Simulation summary

compound; symmetry; case; functional; calculated E_g [eV]; measured
LiMn2InTe4; I-42m, #121; -; HSE06; 2.30; -
Cu2AlGaO4; P-3m1; -; GW (G0W0@PBE); 2.51; CuAl0.5Ga0.5O2 (alloy, R-3m): band gap 2.84 eV (optical absorption)
silicon(IV) oxide (SiO2); I4/mmm, #139; at 12 GPa; HSE06@PBE; 7.16; SiO2 (amorphous, fused silica) at ambient pressure: band gap 8.9 eV
cubic potassium metaaluminate; -; -; PW91; 2.95; -